formula  space group  case  expt.  functional  theoretical band gap [eV]
tantalum(V) oxide  Pmmn  at 20 GPa  Ta2O5 (phase not stated) at ambient pressure: band gap 4.0 eV (approximate)  HSE06 hybrid DFT  3.77
SrPtPdZn  R3m  -  -  HISS+SOC  0.00
HfGaAl2  I4/mmm  -  -  DFT-LDA  0.00
CaMg2P2  P-3m1  -  -  DFT (PBEsol)  1.26
w-boron monoarsenide  -  -  BAs (zincblende, F-43m): band gap 1.82 eV  PBEsol+D3  1.01
scandium digermanide  Cmcm  -  band gap 0 eV (a metal, no gap)  DFT (PBEsol)  0.00
In2AlPSb2  Cm  at 2 GPa  -  mTASK  1.43
CsSnFBr2  P21/m  at 1.5 GPa  -  HSE06 hybrid DFT  3.65